Calculated properties

crystal; space group; case; theory; result; experimental value
BaSrCa2In2; P-3m1; -; DFT-r2SCAN; "shear modulus 12.2 GPa; Young's modulus 30.4 GPa; Poisson ratio 0.24; density 3.98 g/cm³; hydrostatic bulk modulus 16.6 GPa; universal anisotropy index 0.99"; -
orthorhombic B2 Lu1 Ru1; Pnma; -; DFT-r2SCAN; volume 11.9 Å³/atom; volume = 11.93 Å³/atom (diffraction)
orthorhombic ordered Rb0.5Li0.5Br; Cmcm; -; r2SCAN+rVV10 shifted to the HSE06 gap; "refractive index at long wavelengths 1.66; electronic permittivity 2.75; refractive index at 589 nm 1.68; birefringence at long wavelengths 0.009; birefringence at 589 nm 0.010; Abbe number 40"; -
orthorhombic Co3 Mn2 Zn1; Cmmm; -; DFT-r2SCAN; "mean Bader basin volume (Mn) 11.0 Å³; mean Bader basin volume (Co) 12.6 Å³; mean Bader basin volume (Zn) 11.7 Å³"; -
monoclinic C4H2O4; P21/m; -; r2SCAN+rVV10; energy of formation -0.64 eV/atom; -
orthorhombic As1 Ge1 La2; Cmcm; -; r2SCAN+rVV10; "unscreened plasma energy of free electrons 2.25 eV; least unscreened plasma energy over polarisations 1.78 eV; lowest plasmon 12.99 eV; sunlight absorbed by an opaque piece 60 %; daylight through a 10 nm film 36 %; width of hyperbolic range 0.00 eV"; -
trigonal Au4 Ga3 Sn3; P3m1; Mössbauer hyperfine parameters of 119Sn; DFT-r2SCAN; mean isomer shift against CaSnO3 or SnO2 2.34 mm/s; -
Ba2YTaO6; I4/m; -; DFT-HSE06; theoretical band gap 5.08 eV; Ba2YTaO6 (Fm-3m): band gap = 4.6 eV (powder, diffuse reflectance)
Rb2CuRhF6; Fm-3m; -; DFT-r2SCAN; "energy above hull 39 meV/atom; cohesive energy 3.89 eV/atom; density 5.23 g/cm³"; -
cubic Hf5 Re24; I-43m; -; DFT-r2SCAN; "colour CIELAB (L*) 82; colour CIELAB (a*) 0.00; colour CIELAB (b*) 2; colour CIELAB (C*) 2"; -
rhombohedral Cl6 Na2 Pb1 V1; R3; -; r2SCAN+U+rVV10; "electron mass (in the ab plane) 1.2 m_e; electron mass (along c) 1.2 m_e"; -
orthorhombic Al3 Cu1 Pd1; Cmc21; -; DFT-r2SCAN; "unscreened plasma energy of free electrons 3.54 eV; least unscreened plasma energy over polarisations 2.95 eV; lowest plasmon 16.76 eV; plasmonic quality −ε1/ε2 at 633 nm 0.06; sunlight absorbed by an opaque piece 35 %; daylight through a 10 nm film 13 %"; -
orthorhombic Al2 Ba1 Cu2 Ga1; Cmcm; -; DFT-r2SCAN; mean interband ε2 from 800 to 2500 nm 29; -
half-Heusler ZrNiPb; -; -; DFT-r2SCAN; mean electron mass 0.58 m_e; -
tetragonal Cu1 Ir4 La2 Sn3; P-4m2; -; DFT-r2SCAN; "shear modulus 34.0 GPa; Young's modulus 94.3 GPa; Poisson ratio 0.39; density 11.6 g/cm³; hydrostatic bulk modulus 137 GPa; universal anisotropy index 0.10"; -
monoclinic Ga4 Pd7 Y3; C2/m; -; DFT-r2SCAN; volume 17.7 Å³/atom; -
hexagonal Ag2 Y1 Zn3; P6/mmm; -; DFT-r2SCAN; "unscreened plasma energy of free electrons 5.38 eV; least unscreened plasma energy over polarisations 4.98 eV; lowest plasmon 10.28 eV; plasmonic quality −ε1/ε2 at 633 nm 0.85; sunlight absorbed by an opaque piece 33 %; daylight through a 10 nm film 43 %"; -
CaVF7; P21/m; -; DFT-r2SCAN; bulk modulus 49 GPa; -
cubic Co1 Hf1 Ni1 Sn1; F-43m; -; DFT-r2SCAN; "mean Bader charge (Hf) 1.47 e; mean Bader charge (Co) -0.64 e; mean Bader charge (Ni) -0.73 e; mean Bader charge (Sn) -0.10 e"; -
Ag3SbS3; P21/c; -; DFT-r2SCAN; mean electron mass 0.61 m_e; -
orthorhombic Ga5 Pt1 V6; Immm; -; DFT-r2SCAN; "mean Bader charge (V) 0.73 e; mean Bader charge (Pt) -1.72 e; mean Bader charge (Ga) -0.53 e"; -
cubic Ca6 N1 O1 Sn2; Fm-3m; Mössbauer hyperfine parameters of 119Sn; DFT-r2SCAN; "isomer shift against CaSnO3 or SnO2 (Sn) 1.79 mm/s; quadrupole splitting (Sn) 0.00 mm/s"; -
tetragonal Cu1 Ni4 Pt15; P4/mmm; -; DFT-r2SCAN; energy of formation -0.10 eV/atom; -
monoclinic O12 Te3 W1; P2; -; DFT-r2SCAN; "field gradient Vzz (W) 12.2 ×10²¹ V/m²; field gradient's asymmetry (W) 0.76"; -
hexagonal La1 Mg1 Tl1; P-62m; -; DFT-r2SCAN; "plasma frequency 0.73 eV; rms Fermi velocity 2.97 ×10⁵ m/s; resistivity times mean free path 298 ×10⁻¹⁶ Ω m²; lowest plasma frequency 0.52 eV; highest plasma frequency 1.02 eV; resistivity times mean free path along best axis 167 ×10⁻¹⁶ Ω m²"; -
orthorhombic Ga3 Sn1 Sr1; Imm2; -; DFT-r2SCAN; "unscreened plasma energy of free electrons 5.52 eV; least unscreened plasma energy over polarisations 2.37 eV; lowest plasmon 12.48 eV; sunlight absorbed by an opaque piece 37 %; daylight through a 10 nm film 16 %; width of hyperbolic range 0.80 eV"; -
Y2AuAl6Ge4; R-3m; -; DFT-r2SCAN; "mean Bader charge (Y) 1.67 e; mean Bader charge (Au) -4.14 e; mean Bader charge (Al) 1.81 e; mean Bader charge (Ge) -2.52 e"; -
TiPtCuIn; F-43m; -; DFT-r2SCAN; "unscreened plasma energy of free electrons 2.42 eV; lowest plasmon 13.55 eV; interband onset 0.80 eV; sunlight absorbed by an opaque piece 48 %; daylight through a 10 nm film 30 %; mean interband ε2 from 800 to 2500 nm 26"; -
monoclinic C4 Ca1 La2 Ru1; C2/m; -; DFT-r2SCAN; bulk modulus 89 GPa; -
tetragonal Ba1 Cu5 P2 Zn1; P4/mmm; -; DFT-r2SCAN; "mean Bader basin volume (Ba) 25.7 Å³; mean Bader basin volume (Cu) 12.6 Å³; mean Bader basin volume (Zn) 12.9 Å³; mean Bader basin volume (P) 22.0 Å³"; -
monoclinic Ce1 Cl6 V1; C2/m; -; DFT-HSE06; theoretical band gap 2.34 eV; -
orthorhombic Al2 Cu3 Pd1; Fddd; -; DFT-r2SCAN; "reflectance (450 nm) 51 %; reflectance (550 nm) 49 %; reflectance (633 nm) 68 %; reflectance (650 nm) 70 %"; -